First-principles data

- TiSe5 (Cmcm, #63): r2SCAN+D3(BJ) V/N 24.1 Å³/atom
- C7H5Br2NO2 (P-1), -2% uniaxial strain along [001]: r2SCAN+D3(BJ) V/N 12.0 Å³/atom [observed: unstrained C7H5Br2NO2 (P-1): volume = 12.35 Å³/atom (293 K, diffraction)]
- Hf2V2SiGe (Cmmm, #65): DFT-r2SCAN V/N 16.1 Å³/atom
- Mg3Pt3Al2 (Immm, #71): DFT-PBEsol V/N 15.5 Å³/atom
- TaNbAu8Ag2 (P4/mmm, #123): DFT-PBEsol V/N 16.9 Å³/atom
- WTa3Te8 (P-6m2, #187), at 4 gigapascals: r2SCAN+rVV10 V/N 24.9 Å³/atom
- LuGaO3 (Pm-3m, #221): BEEF-vdW V/N 11.3 Å³/atom
- Sr2Mo2NO5 (P4/mmm, #123): r2SCAN+rVV10 V/N 12.4 Å³/atom
- Ti6Ga2C (P4/mmm): DFT-PBEsol V/N 14.7 Å³/atom
- SrO2 (strontium peroxide) (Pnma, #62), +1.5% biaxial strain parallel to (010): DFT-PBEsol V/N 17.4 Å³/atom [observed: unstrained SrO2 (I4/mmm): volume = 13.76 Å³/atom (diffraction)]
- LaAu2CdGa2 (P-3m1, #164): DFT-PBEsol V/N 20.5 Å³/atom
- MnFe2Al (F-43m): SCAN (remark: not the ground state) V/N 12.3 Å³/atom
- V2Au (C2/m, #12), +1% biaxial strain parallel to (100): HISS V/N 14.5 Å³/atom
- Ba5LiZn4 (P4/mmm, #123): WC V/N 31.2 Å³/atom
- TiNb11 (Cmmm): PET-OMat-S (machine-learned potential) V/N 18.2 Å³/atom
- Ni7SnAl4 (P-3m1, #164): DFT-HSE06 V/N 12.2 Å³/atom